Net moment: calculated and measured

SmOs2 (P63/mmc)
- calculated, GGA-PBEsol: 1.712 μB/atom
- lab: 0.067 μB (saturation moment per atom, MgZn2 type, 0 K)

weberite-type Na2NiAlF7
- calculated, GGA-PBEsol: 0.182 μB/atom
- calculated, HSE06 hybrid DFT: 0.182 μB/atom
- calculated, r2SCAN+U: 0 μB/atom
- calculated, PBE+U: 0 μB/atom
- calculated, DFT-LDA: 0.182 μB/atom
- calculated, optB88-vdW: 0.182 μB/atom
- calculated, r2SCAN meta-GGA: 0.182 μB/atom
- lab: 0.00755 μB (saturation moment per atom, spontaneous moment, extrapolated to 0 K, magnetisation)
- lab: 0.0136 μB (saturation moment per atom, spontaneous moment, extrapolated to 0 K, magnetisation)

Th2Ni17-type Y2Co17
- calculated, r2SCAN meta-GGA: 1.495 μB/atom
- lab: 1.41 μB (saturation moment per atom, hexagonal)

austenitic Ni2MnGa
- calculated, GGA-PBE: 1.02 μB/atom
- calculated, rev-vdW-DF2: 0.982 μB/atom
- calculated, rVV10: 1.01 μB/atom
- calculated, GGA-PBEsol: 0.994 μB/atom
- calculated, vdW-DF3-opt2: 1.008 μB/atom
- calculated, PBE0: 1.5 μB/atom
- calculated, HSE06 hybrid DFT: 1.499 μB/atom
- calculated, HSE12s: 1.51 μB/atom
- lab: 1 μB (saturation moment per atom, bulk samples)

SmScGe (I4/mmm)
- calculated, GGA-PBEsol: 2.017 μB/atom
- calculated, r2SCAN meta-GGA: 2.016 μB/atom
- calculated, HSE06 hybrid DFT: 2.002 μB/atom
- lab: 0.06667 μB (saturation moment per atom, approximate)

Na2CoFeF7 (Imma)
- calculated, r2SCAN meta-GGA: 0.182 μB/atom
- calculated, PBE+U: 0.182 μB/atom
- lab: 0.109 μB (saturation moment per atom, spontaneous moment, extrapolated to 0 K, magnetisation)

Gd2C (R-3m)
- calculated, r2SCAN meta-GGA: 5.165 μB/atom
- calculated, vdW-DF-cx: 5.09 μB/atom
- calculated, vdW-DF-cx+U: 5.136 μB/atom
- calculated, r2SCAN+rVV10: 5.18 μB/atom
- calculated, PBEsol+U: 5.136 μB/atom
- calculated, HSE06 hybrid DFT: 5.133 μB/atom
- calculated, optB86b-vdW: 5.067 μB/atom
- calculated, GGA-PBEsol: 5.095 μB/atom
- lab: 5.2 μB (saturation moment per atom, anti-CdCl2-type layered rhombohedral, single crystal, 2 K, vibrating sample magnetometry)

CeCuSn (P63mc)
- calculated, PBE+D3: 0.292 μB/atom
- calculated, r2SCAN meta-GGA: 0 μB/atom
- calculated, GGA-PBEsol: 0.295 μB/atom
- lab: 0.3333 μB (saturation moment per atom, in a saturating field, 5 K, VSM magnetisation at 80 kOe)